Calculated properties

GeSe (P3m1) was studied in DFT (LDA) (remark: without LO-TO splitting), where its ω_max(Γ) equals 249 cm-1. Experiment gives GeSe (gamma, hexagonal layered, P63mc) a highest zone-centre phonon of 269 cm⁻¹ (Raman spectroscopy).
wurtzite BeS (-0.75% equibiaxial strain in (11-20)) was studied in DFT-PBEsol (remark: without LO-TO splitting), where its ω_max(Γ) equals 621 cm-1.
Within DFT-r2SCAN, rhombohedral GaAlP₂ (#160) (remark: without LO-TO splitting) is found to have an ω_max(Γ) of 443 cm-1.
monoclinic Pb₆S₃SeTe₂ (#12) was studied in PET-OMat-S (machine-learned potential) (remark: without LO-TO splitting), where its ω_max(Γ) equals 176 cm-1.
tetragonal Ti₂Ni (#139) was studied in DFT-PBEsol (remark: without LO-TO splitting), where its ω_max(Γ) equals 327 cm-1.
Within DFT-PBEsol, monoclinic ZrTiV₂N₂ (#6) (remark: without LO-TO splitting) is found to have an ω_max(Γ) of 627 cm-1.
Within DFT-r2SCAN, η-AuSn₄ (#68) (+1.6% equibiaxial strain in (010)) (remark: without LO-TO splitting) is found to have an ω_max(Γ) of 132 cm-1.
monoclinic Na₄H₄TeS₃ (#8) was studied in MACE-MPA-0+D3(BJ) (machine-learned potential) (remark: without LO-TO splitting), where its ω_max(Γ) equals 4107 cm-1.